Simulation summary

* Bi2GaAl (P3m1): DFT-PBEsol calculated band gap 0.00 eV
* SrPbSn2O6 (I-42m): DFT-PBEsol effective mass of electrons 0.43 m₀
* SnTi2SrS6 (P4/mmm), under 6 GPa: vdW-DF calculated band gap 0.00 eV
* GaIn3Se4 (P3m1): PBE+D3(BJ) directionally averaged hole effective mass (harmonic mean) 0.129 m₀
* WZr2SnTe8 (Pm), at 4 GPa: rev-vdW-DF2 unit cell dimension a 7.009 Å, lattice constant b 3.700 Å, unit cell dimension c 12.88 Å, ρ 7.640 g/cm3, average nearest-neighbor distance 2.802 Å, average distance from the Zr site to its 8 nearest neighbors 3.084 Å
* w-boron nitride, -2% (11-20) biaxial strain: HSE06@PBE calculated band gap 6.48 eV [lab value: unstrained BN (phase not stated): band gap = 6.4 eV (300 K, indirect)]
* Ti3HfO8 (C222), uniaxial ε_[100] = +2.25%, ε_⊥ = 0: SevenNet-l3i5 (machine-learned potential) strain-induced change in total energy 5.131 meV per atom, uniaxial stress (tension positive) 5.829 GPa
* ZrHfTi2O8 (P-1), -1% biaxial strain in the (001) plane: DFT-PBE unit cell dimension a 4.734 Å, lattice constant b 5.605 Å, unit cell dimension c 5.704 Å, ρ 5.882 g/cm3, average nearest-neighbor distance 1.983 Å, d_min(Ti–first shell) 1.944 Å
* ZrTiBa2O6 (P4/mmm): DFT-PBEsol directionally averaged hole effective mass (harmonic mean) 1.223 m₀
* CrSi2 (chromium disilicide) (P6422): PW91 ΔE_f -0.28 eV/atom [lab value: formation enthalpy = -83.7 kJ/mol (298 K, Knudsen effusion mass spectrometry)]
* Ti3SrBa2O9 (Pm), +1.2% (001) biaxial strain: DFT (r2SCAN) atomic volume 12.7 A^3/atom
* Zn4MgO5 (P3m1), +3% axial strain in the [1-100] direction: DFT-PBE effective mass of electrons 0.20 m₀
* Zn2Sn3O8 (P63mc), -3% biaxial strain in the (0001) plane, other dimensions held: rigid-ion Morse (force field) strain-induced change in total energy 30.19 meV per atom, mean in-plane normal stress in the tension-positive convention -14.37 GPa
* fcc cobalt: DFT-PBEsol DOS near E_F (about ±0.2 eV) 1.142 states/eV per atom, avg. Fermi velocity v_F 3.742 10⁵ m/s, spin polarization near the Fermi level -73.81 %, G_VRH 113.9 GPa, VRH Young's modulus 294.5 GPa, C11 326.5 GPa [lab value: Young's modulus = 199.7 GPa (β (fcc), 298 K), C11 = 225 GPa (298 K); Co (P63/mmc): shear modulus = 78.5 GPa (298 K)]
* high quartz (silica): BLYP ΔE_f -2.88 eV/atom [lab value: SiO2 (α): formation enthalpy = -910.7 kJ/mol (single crystal, 298.15 K, calorimetry)]
* La2YAl3O9 (Cmmm), +1.2% biaxial strain in the (001) plane: SevenNet-0 (machine-learned potential) strain-induced change in total energy 3.292 meV per atom, mean in-plane normal stress in the tension-positive convention 3.993 GPa
* AlGaIn3Sb5 (Cm), +0.5% axial strain in the [100] direction: DFT-PBE unit cell dimension a 15.25 Å, lattice constant b 4.568 Å, unit cell dimension c 11.21 Å, ρ 5.140 g/cm3, average nearest-neighbor distance 2.752 Å, d_min(Ga–first shell) 2.704 Å
* Co6NbMo (P4/mmm): DFT (r2SCAN) ρ 9.839 g/cm3, average nearest-neighbor distance 2.505 Å, unit cell dimension a 3.577 Å, unit cell dimension c 7.154 Å, average distance from the Mo site to its 12 nearest neighbors 2.508 Å
* HfGa2SrO6 (R32): DFT-PBEsol atomic volume 11.0 A^3/atom
* WTaN2 (P-6m2): DFT-PBEsol DOS near E_F (about ±0.2 eV) 0.398 states/eV per atom, avg. Fermi velocity v_F 5.826 10⁵ m/s
* rock-salt scandium nitride, -1.2% axial strain in the [110] direction: RPBE DOS near E_F (about ±0.2 eV) 0.017 states/eV per atom, strain-induced change in total energy 2.031 meV per atom, uniaxial stress (tension positive) -4.439 GPa
* SnGe2N4 (Imma), +1% (001) biaxial strain: PET-OMAD-S (machine-learned potential) strain-induced change in total energy 2.280 meV per atom, mean in-plane normal stress in the tension-positive convention 3.361 GPa
* Ni6BSi2 (P-62m): rSCAN DOS near E_F (about ±0.2 eV) 0.426 states/eV per atom
* Cu2O (Pn-3m), -1.2% biaxial strain in the (110) plane: MACE-MPA-0 (machine-learned potential) (remark: without LO-TO splitting) highest optical phonon frequency at Γ 602 cm-1 [lab value: unstrained Cu2O (cuprite, Pn-3m): highest zone-centre phonon = 605 cm⁻¹ (single crystal, infrared reflectance with Kramers-Kronig transformation)]